[AM05] InCuO in P-42m: DOS within ~0.4 eV of E_F = 0.416 states/eV per atom
[DFT-PBEsol] NbMo5N6 in No. 12, -1.5% uniaxial deformation along [001]: DOS within ~0.4 eV of E_F = 0.434 states/eV per atom, E_strained − E_unstrained = 4.958 meV atom⁻¹, uniaxial tensile stress (negative in compression) = -10.60 GPa
[DFT-PBEsol] orthorhombic YVO3, P21/c before relaxation: DOS within ~0.4 eV of E_F = 0.477 states/eV per atom, spin polarisation near the Fermi level = 97.20 %, largest local spin magnetic moment μ_spin = 1.769 Bohr magnetons, structural energy difference relative to the Pnma form = 0.00 meV atom⁻¹; vs experiment: ordered moment 1.72 μB (low-temperature perovskite phase (below 75 K), single crystal, for V, neutron diffraction magnetic refinement)
[optB88-vdW] BaPb3 in R-3m, +2.25% shear strain between [0001] and [11-20]: DOS within ~0.4 eV of E_F = 0.523 states/eV per atom
[SCAN] Mo12Pt2AgAl in P2/m, -1% biaxial strain in the (010) plane: DOS within ~0.4 eV of E_F = 0.748 states/eV per atom, E_strained − E_unstrained = 4.594 meV atom⁻¹, mean in-plane stress σ_∥ (positive = tensile) = -5.460 GPa
[DFT-PBEsol] Zr4SiC in No. 74: DOS within ~0.4 eV of E_F = 0.656 states/eV per atom
[DFT (LDA)] ferrous iodide in No. 164, -4.5% biaxial strain parallel to (0001), zero out-of-plane strain: DOS within ~0.4 eV of E_F = 1.194 states/eV per atom, largest local spin magnetic moment μ_spin = 3.189 Bohr magnetons; vs experiment: unstrained FeI2 (P-3m1): ordered moment 3.7 μB (for Fe)
[DFT-PBEsol] pyrite-type palladium diantimonide, -2% uniaxial deformation along [110]: DOS within ~0.4 eV of E_F = 0.332 states/eV per atom, E_strained − E_unstrained = 2.114 meV atom⁻¹, uniaxial tensile stress (negative in compression) = -1.413 GPa